Computed values

According to revPBE, Al2Ga6PAs7 (Cm) has a computed band gap of 0.55 eV.
According to DFT (r2SCAN), MgZn2O3 (P3m1) has a lattice parameter a of 3.255 Å and a unit-cell parameter c of 15.51 Å.
According to DFT (PBE), the (10-10) surface of hcp Al (P63/mmc) (19.7 Å film) has a computed band gap of 0.00 eV. Experiment gives bulk Al (phase not stated) a band gap of 0 eV (a metal, no gap).
According to DFT (LDA), Ba substituting for K in RbKCl2 (P4/mmm) (1 in 8) has a substitution energy of 0.79 eV.
According to hybrid DFT (HSE06), a sheet of Pd2Pt2Br7Cl has a computed band gap of 2.50 eV.
At the HSE06@PBE level, Ga2AlN3 (010) (Imm2) (19.1 Å slab) shows a computed band gap of 3.29 eV. When Ga2AlN3 (alloy, P63mc) is measured, the band gap is 4.09 eV (film, photoluminescence peak).
According to DFT (PBE), a Sn-on-Al substitution (SnAl) (next to 3 As and 1 P) in In2Al2P3As (R3m) (substitution level 1/8) has a lattice parameter a of 4.117 Å, a unit-cell parameter c of 40.38 Å, a ⟨d⟩ from the doped site to its 4 NNs of 2.644 Å and a lattice volume change on a per-atom basis of 2.167 %.
According to DFT (r2SCAN), In5P3Bi2 (I-4m2) has a lattice parameter a of 4.400 Å and a unit-cell parameter c of 31.37 Å.